Simulation summary

At the r²SCAN level, MnPd5Si (P4/mmm) (remark: the magnetic order is undecided) shows a highest magnetic moment on any atom of 4.19 μB, a magnetization of 0.47 T, an abs(P(EF)) of 13 % and an E(lowest non-FM order) − E(FM) of -2 meV per magnetic atom. At the r²SCAN level, a (101)-oriented surface of AgMg2GaSe4 (I-42m) shows an E_surf of 0.5 J/m^2. According to r²SCAN, a (10-11)-oriented surface of Ta2V3Mn (R-3m) (spin-restricted) has an E_surf of 3.4 J/m^2. According to r2SCAN+U, SrLu7W8O32 (P1) (remark: the magnetic order is undecided) has a net spin moment of 0.0 μ_B/atom. When Ba2MnTe3 (Pnma) is measured, the volume is 36.36 Å³/atom (diffraction). At the SCAN level, Ba2MnTe3 (Pnma) shows a volume per atom of 37 Å³/atom. As measured, LiInW2O8 (C2/c) has a volume of 11.47 Å³/atom (293 K, diffraction). According to r²SCAN, LiInW2O8 (C2/c) has a volume per atom of 12 Å³/atom. According to r2SCAN+rVV10, Sc4GeS3 (I4/mmm) has a density ρ of 3.94 g/cm3, a ΔE vs. competing phases of -6 meV/atom, a cohesive energy per atom of 5.65 eV atom⁻¹ and an electronic DOS g(EF) of 0.36 per eV per atom. According to a hydrogen-like model (on r2SCAN+rVV10's band mass), interstitial H in ZnIn2SnAs4 (I-42m) (remark: a hydrogen-like estimate) has a trap depth of the deepest defect level, relative to the nearest band edge of 0.00 eV and a depth of the donor charge transition level from the CBM of 0.00 eV. According to r2SCAN+rVV10, Sc5SbTe4 (I4/m) has a surface energy for the energetically favored orientation and termination of 0.49 J/m^2. At the r2SCAN+rVV10 level, a neutral Ag vacancy in BaAg2Te2 (Pnma) (Ag-rich) shows a formation energy E_f of 0.3 eV. According to r²SCAN, a (10-1)-oriented surface of Y3SnSe2 (C2/c) has an Ead (intact NH3, r2SCAN) of -1.05 eV. According to r2SCAN+rVV10, PtSbS (P2_13) has an elongation of the equilibrium morphology of 1, a flatness of the crystal's equilibrium form of 1, an area-weighted mean surface energy from the Wulff construction of 0.589 J/m^2 and an E_form (5 nm NP) of -0.358 eV atom⁻¹. According to r2SCAN+U, AlVO4 (C2/m) has a net spin moment of 0.0 μ_B/atom. At the r²SCAN level, Na2ZnV2O7 (P-421m) shows an elongation of the equilibrium morphology of 1, a flatness of the crystal's equilibrium form of 2.21, an area-weighted mean surface energy from the Wulff construction of 0.45 J/m^2 and an E_form (5 nm NP) of -2.288 eV atom⁻¹. According to HSE06, HgAu2GeSeS3 (Cm) has a volume per atom of 26 Å³/atom. In experiments on Ta0.6W0.4 (alloy, Im-3m), the bulk modulus is 237.9 GPa (298 K, ultrasonic pulse superposition). According to r²SCAN, Ta3W2 (I4/mmm) has an incompressibility of 241 GPa. At the r²SCAN level, In2Hf4N3 (P-3m1) shows a heat of formation of -1.3 eV atom⁻¹. According to r²SCAN, Zr63Ga (Im-3m) (spin-restricted) has a calculated band-gap energy of 0.0 eV. At the r2SCAN+rVV10 level, Bi2InS4 (R-3m) shows a net spin moment of 0.0 μ_B/atom. According to r²SCAN, CsAlTe3 (P2_1/c) has a density ρ of 4.33 g/cm3, a ΔE vs. competing phases of 5 meV/atom and a cohesive energy per atom of 3.03 eV atom⁻¹. According to HSE06, Ca4Al6O12Se (I-43m) has a calculated band-gap energy of 4.6 eV. According to r2SCAN+rVV10, a (110)-oriented surface of ZrTiPd (P4/nmm) has an electron work function of 4.0 eV. According to r²SCAN, C in an interstitial position in Hf4TiN5 (R-3m) (remark: with one N atom pushed out of its site) has an E_bind (single C interstitial) of -4.14 eV and a change in cell volume induced by one extra carbon atom of 13.0 Å3. At the r²SCAN level, ZnGeO3 (C2/c) shows a r2SCAN-calculated ε_inf of 3.73.